## Ta3Pd2 (space group I4/mmm, tetragonal)
DFT-PBEsol results
volume per atom: 16 Å3/atom

## W3RuN4 (space group P3m1, trigonal)
DFT (r2SCAN) results
volume per atom: 12 Å3/atom

## zinc-blende BeS (space group F-43m)
r²SCAN+D3(BJ)-ATM results
volume per atom: 14 Å3/atom

## LaTiTaO6 (space group P-31c, trigonal)
r²SCAN+D3(BJ)-ATM results
volume per atom: 13 Å3/atom

## CsPbTlCl6 (space group P312, trigonal)
DFT (r2SCAN) results
volume per atom: 38 Å3/atom

## Rb3SeO4H (space group P-43m, cubic)
SG4 results
volume per atom: 22 Å3/atom

## C15b Laves phase CaMgNi4
DFT (r2SCAN) results
volume per atom: 14 Å3/atom

## PtPdAgIn (space group Pmmm)
optB88-vdW results
volume per atom: 17 Å3/atom

## HgAl2SeTe3 (space group P1, triclinic)
DFT-PBEsol results
volume per atom: 30 Å3/atom

## VSn2S5Se (space group P3m1, trigonal)
r²SCAN+D3(BJ) results
volume per atom: 22 Å3/atom

## MgCdHg3S5 (space group R3m)
hybrid DFT (HSE06) results
volume per atom: 25 Å3/atom

## TaGe2 (space group I4/mmm)
DFT-PBEsol results
volume per atom: 16 Å3/atom
measured: TaGe2 (P6222): volume 15.79 Å³/atom (diffraction)

## CuSn4 (space group Ccce, orthorhombic)
DFT (r2SCAN) results
volume per atom: 24 Å3/atom

## Y2AgF8 (space group C2/m, monoclinic)
DFT-PBEsol results
volume per atom: 14 Å3/atom

## PtAg (space group Pmmn, orthorhombic)
hybrid DFT (HSE06) results
remark: doubtful
volume per atom: 16 Å3/atom

## chromium tetraboride (space group Immm, orthorhombic), +0.8% [100] uniaxial strain
DFT-PBEsol results
volume per atom: 7 Å3/atom
measured: unstrained CrB4 (Immm): volume 7.48 Å³/atom (293 K, diffraction)

## Sr2ScWS3O3 (space group Cm, monoclinic)
OFR2 results
volume per atom: 18 Å3/atom

## WRuIrCu (space group Pmmm, orthorhombic)
mBEEF results
volume per atom: 13 Å3/atom

## Ga2AlAs3 (space group Cmc21)
BEEF-vdW results
volume per atom: 24 Å3/atom

## HfPdAgAl (space group F-43m, cubic)
hybrid DFT (HSE06) results
volume per atom: 17 Å3/atom

## FrK3I4 (space group Cmmm, orthorhombic)
PET-MAD-S 1.6 (machine-learned potential) results
volume per atom: 50 Å3/atom

## K2Na2STe (space group P4mm)
PBEsol+D3(BJ) results
volume per atom: 28 Å3/atom

## RbNaTeCl6 (space group P312, trigonal)
DFT (r2SCAN) results
volume per atom: 34 Å3/atom

## Nb4GePN2 (space group P-6m2, hexagonal)
hybrid DFT (HSE06) results
volume per atom: 14 Å3/atom